Calculated properties

| crystal | space group | system | experiment | method | remark | result |
|---|---|---|---|---|---|---|
| ZnCo2HfO6 | C2, No. 5 | - | - | r²SCAN+U | - | volumetric mass density 7.14 g/cm3; energy above the lowest-energy combination of other phases 107 meV per atom |
| PdTe4 | P1, No. 1 | - | - | r²SCAN+rVV10 | - | volumetric mass density 6.95 g/cm3; energy above the lowest-energy combination of other phases 50 meV per atom; cohesive energy of the solid 3.05 eV/atom; N(EF) 0.34 per eV per atom |
| LiFeSeS | I2_12_12_1, No. 24 | - | - | r²SCAN+rVV10 | - | volumetric mass density 3.44 g/cm3; energy above the lowest-energy combination of other phases 4 meV per atom; cohesive energy of the solid 3.93 eV/atom |
| Zn3MnVN4 | P1, No. 1 | - | - | r²SCAN | - | volumetric mass density 5.73 g/cm3; energy above the lowest-energy combination of other phases 62 meV per atom; cohesive energy of the solid 3.96 eV/atom; N(EF) 0.12 per eV per atom |
| SiP2N4S | P2_1, No. 4 | - | - | r²SCAN | - | formation energy per atom -0.59 eV/atom |
| Nb2Fe | Pmmm, No. 47 | - | - | GGA-PBEsol | - | formation energy per atom 0.00 eV/atom |
| manganese disulphide | Fd-3m, No. 227 | - | MnS2 (Pa-3): ordered moment = 5 μB (for Mn, 4.2 K) | r²SCAN+rVV10 | the magnetic order is undecided | maximum on-site magnetic moment 3.01 μ_B; μ0M 0.64 T; magnitude of the spin polarisation of the Fermi-level density of states 38 %; min(E_non-FM) − EFM 2 meV per magnetic atom |
| YCu3GaTc3O12 | R-3, No. 148 | - | - | r²SCAN+U | - | formation energy per atom -1.80 eV/atom |
| CsV3Se3 | P21/m | - | - | r²SCAN+D4 | - | calculated band gap Eg 0.00 eV |
| FeSi2P3 | Imm2, No. 44 | (010) face | - | GGA-PBEsol | - | WF 5.29 eV |
| FeCoNi2Al2 | P-3m1, No. 164 | - | - | r²SCAN | - | V/N 11.7 Å³ per atom |
| L21 Co2CrGa | - | double counting: fixed, kelvin: 600 | - | PBEsol+DMFT at 600 K with a fixed double counting | - | magnetic-ion character at the poorer band edge in DMFT, set to 0 if gapless or if a wide band determines the gap 0.00 % |
| Sc3In3N2O2F20 | P1, No. 1 | - | - | r²SCAN | - | total magnetic moment per atom 0.00 μB/atom |
| Mo7Se20 | P3, No. 143 | - | - | r²SCAN+rVV10 | - | volumetric mass density 5.45 g/cm3; cohesive energy of the solid 4.10 eV/atom |
| PbBeF6 | P2_1/m, No. 11 | - | - | r²SCAN | - | mass loss as F2 in the first decomposition step 5.8 % |
| CoGeS4 | P2/m, No. 10 | - | - | r²SCAN+rVV10 | - | formation energy per atom -0.31 eV/atom |
| Th2TeS | P6_3/mmc, No. 194 | compare: mixture | - | PBEsol against the same mixture relaxed again | - | PBEsol energy relative to the mixture of competing phases 42 meV per atom |
| Li2Pd2H | Cmce | (221) surface | - | GGA-PBEsol | - | WF 3.85 eV |
| spinel zinc thiochromite | - | (311) face | - | r²SCAN | may be polar | specific surface energy 0.95 J/m^2 |
| Ga7B3 | R-3 | - | - | r²SCAN | - | volumetric mass density 5.31 g/cm3; energy above the lowest-energy combination of other phases 55 meV per atom; cohesive energy of the solid 3.79 eV/atom; N(EF) 0.16 per eV per atom |
| Zr2Zn2Sn | P4/m, No. 83 | - | - | r²SCAN | - | volumetric mass density 7.45 g/cm3; energy above the lowest-energy combination of other phases 142 meV per atom; cohesive energy of the solid 3.86 eV/atom; N(EF) 0.62 per eV per atom |
| V6Rh7Bi7 | R3, No. 146 | double counting: fixed, kelvin: 600 | - | PBEsol+DMFT at 600 K with a fixed double counting | - | magnetic-ion character at the poorer band edge in DMFT, set to 0 if gapless or if a wide band determines the gap 0.00 % |
| o-lithium manganese dioxide | - | - | ordered moment = 3.69 μB (for Mn, at 11 K, by neutron diffraction, on a powder) | HSE | - | maximum on-site magnetic moment 3.25 μ_B; μ0M 0.00 T; min(E_non-FM) − EFM -94 meV per magnetic atom |
| Mn2VTe5 | P1, No. 1 | - | - | r²SCAN+rVV10 | - | total magnetic moment per atom 1.14 μB/atom |